Simulation summary

crystal  space group  lab value  theory  V/N [Å^3/atom]
tetragonal strontium superoxide  No. 140  -  r²SCAN  13.8
tetragonal aluminum tantalate  No. 109  AlTaO4 (C2/m): volume = 11.73 Å³/atom (diffraction)  HSE  10.3
monoclinic TiIrSn  No. 12  -  r²SCAN  19.2
tetragonal B2CSe  No. 122  -  r²SCAN  9.8
rock-salt manganese(II) oxide  -  volume = 10.96 Å³/atom (diffraction)  r2SCAN+U+rVV10  10.8
tetragonal Ta5Co3  No. 140  -  GGA-PBE  15.3
EuIn2  P-3m1  EuIn2 (P63/mmc): volume = 28.11 Å³/atom (diffraction)  GGA-PBE  28.5
monoclinic LuB3O6  No. 5  -  r²SCAN  11.9
NaO3  Imm2  volume = 13.33 Å³/atom (diffraction)  r²SCAN  13.0
Li2ThN2  P-3m1  Li2ThN2 (P-3): volume = 13.11 Å³/atom (diffraction)  HSE06+D3  12.3
orthorhombic RbGdHgS3  No. 63  -  r²SCAN  27.8
orthorhombic Sb2Se3  Pnma  volume = 26.92 Å³/atom (diffraction)  GGA-PBE  29.9
KMn3O6  Cm  -  r2SCAN+U  14.1
tetragonal CrPt4AuZn4  No. 99  -  GGA-PBE  14.9
tetragonal CsKH2  No. 129  -  r2SCAN+rVV10  28.3
cubic double perovskite Ba2CaMoO6  -  volume = 14.71 Å³/atom (diffraction)  r2SCANh  14.7
FeRuIr  Amm2  -  r²SCAN  13.3
cubic KPbCl3  No. 221  -  r2SCAN+rVV10  35.3
trigonal LaAgSnSe3  No. 156  -  r2SCAN+rVV10  26.8
trirutile Ta2VO6  -  volume = 11.05 Å³/atom (diffraction)  GGA-PBE  11.7
NaLaSn  Pnma  -  r²SCAN  31.2
tetragonal KV2F7  No. 139  -  r2SCAN+U  12.2
orthorhombic rubidium germanium iodide  No. 19  RbGeI3 (Pm-3m): volume = 43.07 Å³/atom (diffraction)  r2SCAN+rVV10  38.2
cubic FeCo3Rh4  No. 229  -  GGA-PBE  13.2